Experiment gives unstrained FePd3 (Pm-3m) a band gap of 0 eV (a metal, no gap).
Task: estimate the PBEsol+DMFT result for L12 FePd₃ [Pm-3m, No. 221] ((110)-plane biaxial strain: +4.5%, cell clamped out of plane).
Answer: calculated energy gap 0.00 eV

Q: What does HSE06 hybrid DFT give for BaPdSi3 [Fmm2]?
A: The V/N is 19.7 Å3/atom.

Task: estimate the HSE06 hybrid DFT result for Mn3AuN [Pm-3m] (remark: not the ground state; without LO-TO splitting).
Answer: ω_max(Γ) 581 cm^-1

Task: estimate the PET-OMAD-S (machine-learned potential) result for Ag₂GeHgS₂Te₂ [Fmm2, No. 42] (in the Ag₂HgSnS₂Te₂ lattice).
Answer: lowest zone-center optical phonon frequency (negative if imaginary) 16.78 cm^-1

Experimentally, unstrained MgTa2O6 (P42/mnm) has a volume of 11.38 Å³/atom (diffraction).
Task: estimate the DFT (PBEsol) result for MgTa2O6 [P42/mnm] (+0.8% uniaxial strain along [110]).
Answer: V/N 11.5 Å3/atom

Q: What does mBEEF give for CoMn₃ [Pm-3m, No. 221] (remark: doubtful)?
A: The V/N is 10.0 Å3/atom.

Task: estimate the N12 result for Cu2Ga2STe3 [C2] (+1% biaxial strain in the (001) plane).
Answer: calculated energy gap 0.54 eV

Q: What does r2SCAN0 give for AsBaIZn [R-3m, No. 166]?
A: The calculated energy gap is 1.84 eV.